Computed values

Task: estimate the PBE+D3(BJ) result for WSTe (space group P-6m2) (under -1.2% of biaxial strain in the (0001) plane).
Answer: computed gap between filled and empty levels 0.000 eV

Task: estimate the DFT-LDA result for PtSTe (space group P3m1, #156).
Answer: density of states within about 0.2 eV of the Fermi level 0.271 states/eV per atom and mean Fermi velocity 5.015 10⁵ m/s

Q: What does r²SCAN give for the (100) surface plane of NaAlSi (space group P4/nmm, #129) (film 16.4 angstroms in thickness)?
A: The electron affinity is 3.4 eV.

Task: estimate the DFT-LDA result for Mg substituting for Zn in TiZnGa2 (space group P4/mmm) (1 in 8).
Answer: density of states within about 0.4 eV of the Fermi level 0.352 states/eV per atom

Task: estimate the GGA-PBE result for the (001) surface of MoGeSi (space group Cmcm) (7.0 Å film).
Answer: work function 4.2 eV

Task: estimate the GGA-PBEsol result for neutral Cu in an interstitial position in Ba3HfTi2O9 (space group Cmm2, #35) (30-atom supercell, elemental reference states).
Answer: formation energy 4.9 eV

Q: What does RPBE give for the (001) surface of NiFe (space group Cccm) (6.2 Å film)?
A: The density of states within about 0.2 eV of the Fermi level is 1.009 states/eV per atom, the spin polarisation near the Fermi level is -65.46 % and the largest spin moment on one atom is 3.072 μB.

Task: estimate the r²SCAN result for the (010) surface of TiO2 (space group Pnma) (9.4 Å film).
Answer: ionization potential 7.7 eV
In the lab, TiO2 (phase not stated) shows an ionisation energy of 7.3 eV.

Q: What does r2SCAN+D3(BJ) give for the (11-20) surface plane of wurtzite AlP (space group P6_3mc, #186) (film 9.7 angstroms in thickness)?
A: The electron affinity is 3.8 eV.

Task: estimate the DFT-LDA result for a Sn dopant on an As site in wurtzite BAs ((0001)-oriented, in-plane biaxial strain of -2%, 1 of 18 sites doped).
Answer: computed widest gap near the Fermi level 0.966 eV and computed gap between filled and empty levels 0.000 eV
As measured, undoped BAs (cubic (zinc blende), F-43m) has a band gap of 1.82 eV (single crystal, 300 K, UV-visible absorption).

Task: estimate the r²SCAN result for La3Sc (space group Pm-3m, #221) (remark: doubtful).
Answer: energy of mixing from La and Sc in the Fm-3m structure 7.819 meV/atom

Task: estimate the GGA-PBE result for BaSr3F4Cl4 (space group I4mm, #107).
Answer: formation energy -3.3 eV per atom

Q: What does r²SCAN give for an Ag dopant on a Ru site in LaRu2P2 (space group I4/mmm, #139) (dopant: Ag, 10%)?
A: The lattice constant a is 3.997 Å, the lattice constant c is 11.30 Å, the mean distance from the doped site to its 4 nearest neighbours is 2.528 Å and the change in volume per atom is 1.665 %.

Task: estimate the rSCAN result for the (001) surface plane of NaCl-type MgSe (film 8.2 angstroms in thickness).
Answer: computed band gap 2.4 eV
Measurements on bulk MgSe (zinc blende, F-43m) find a band gap of 4.05 eV (300 K).

Task: estimate the GGA-PBE result for a sheet of BiI3.
Answer: lattice constant a 7.831 Å, mean distance to the nearest neighbour 3.120 Å, height between the outermost atoms 3.645 Å and mean distance from Bi to its 6 nearest neighbours 3.120 Å

Task: estimate the DFT-LDA result for a (100) film of Pt2GeSi (~7 Å thick, indexed on the ordered crystal's axes).
Answer: density of states within about 0.2 eV of the Fermi level 0.413 states/eV per atom